Calculated properties

Compound, Symmetry, System, Method, Remark, Result, experiment
Sr2MnTe2F2, P-4m2, "Cu substituting for Mn, 1 in 4", r2SCAN meta-GGA, "doubtful: the moment doesn't fit the electron count, so bands are partly filled on this k-mesh", net spin magnetisation per cell 4.222 μB; highest spin magnetic moment among all atomic sites 4.392 μB, -
monoclinic Ag2SiSeTe2, Cm, "tin atom occupying a silicon lattice site (Sn_Si), 1-in-6 replacement", HSE06 hybrid DFT, -, theoretical widest band gap in the vicinity of the Fermi level 0.913 eV; theoretical energy of the lowest unoccupied state relative to the highest occupied state 0.913 eV, -
monoclinic NiCu5Al4, Cm, "neutral missing aluminum atom (v_Al) (next to 2 Al, 8 Cu and 1 Ni), 30-atom simulation cell, with respect to the elemental phases", PET-OMAD-S (machine-learned potential), -, ΔEf 2.21 eV, -
hexagonal titanium diselenide, P6_3/mmc, -, rev-vdW-DF2, -, formation enthalpy -1.10 eV/atom, -
rhombohedral Ga4BP4Sb, R3m, -, MACE-MPA-0 (machine-learned potential), -, elastic stiffness constant C44 31.46 GPa; ν (Hill average) 0.325; Vickers hardness HV from an empirical formula 4.479 GPa; polycrystalline longitudinal elastic wave velocity vl 5.122 km/s; transverse elastic wave velocity in the polycrystal 2.610 km/s; Debye temperature ΘD from the average sound velocity 318.6 K, -
orthorhombic YbAu3, Pmmn, -, MACE-MPA-0 (machine-learned potential), -, average volume per atom 19.7 Å³/atom, volume = 18.70 Å³/atom (diffraction)
tetragonal Mg2LaZn2, I4/mmm, "(100) face, thickness t = 6.5 Å", DFT (PBEsol), -, surface energy per unit area 1.01 J m-2, -
triclinic Zn2MnNbO6, P1, -, r2SCAN meta-GGA, -, average volume per atom 10.7 Å³/atom, -